Task: estimate the r²SCAN result for a C-on-B substitution (CB) (3-fold site) in YNiB4 in I4/mmm (substitution level 1/16).
Answer: a 7.519 Å, unit cell dimension c 8.412 Å, average nearest-neighbor distance at the 3-coordinate dopant site 1.639 Å and volume change per atom -0.921 %

Q: What does r²SCAN give for O substituting for N (next to 4 V and 2 W) in V2W2CN3 in Fmm2 (1 in 9)?
A: The a is 5.507 Å, the b is 5.656 Å, the unit cell dimension c is 9.741 Å, the average nearest-neighbor distance at the 6-coordinate dopant site is 2.157 Å and the volume change per atom is 0.350 %.

Q: What does r²SCAN give for Na8Cu5O10 in Cm?
A: The a is 8.225 Å, the b is 13.90 Å and the unit cell dimension c is 5.648 Å.
As measured, Na8Cu5O10 (Cm) has a = 8.235, b = 13.929, c = 5.713 Å (monoclinic, commensurate charge-ordered chains, 300 K, neutron powder diffraction, on the paper's own axes).

Task: estimate the GGA-PBEsol result for Ag9Al2Sn in P4/mmm.
Answer: a 4.085 Å and unit cell dimension c 12.14 Å

Q: What does r²SCAN give for rhombohedral KO3I in R3m?
A: The a is 6.232 Å, the unit cell dimension c is 7.867 Å, the volumetric mass density is 4.029 g/cm3, the mean nearest-neighbor separation is 2.044 Å and the mean bond length at the I site for 3-fold coordination is 1.819 Å.
When KO3I (triclinic, P1) is measured, the density is 3.89 g/cm³.

Q: What does r²SCAN give for a Ga-on-Si substitution (GaSi) (next to 3 Ge, 3 Mo, 2 Si and 2 Ta) in TaMo3Ge4Si4 in Pm (substitution level 1/8)?
A: The a is 6.265 Å, the b is 3.391 Å, the unit cell dimension c is 8.625 Å, the average nearest-neighbor distance at the 10-coordinate dopant site is 2.763 Å and the volume change per atom is 0.760 %.

Q: What does r2SCAN+D3(BJ) give for ZnTe in P-3m1?
A: The a is 4.268 Å and the unit cell dimension c is 7.151 Å.

Q: What does r²SCAN give for Ta16Ru2C9 in R3m (long dopant–dopant distance)?
A: The a is 9.303 Å, the unit cell dimension c is 14.62 Å and the d_min(Ru–Ru) is 4.921 Å.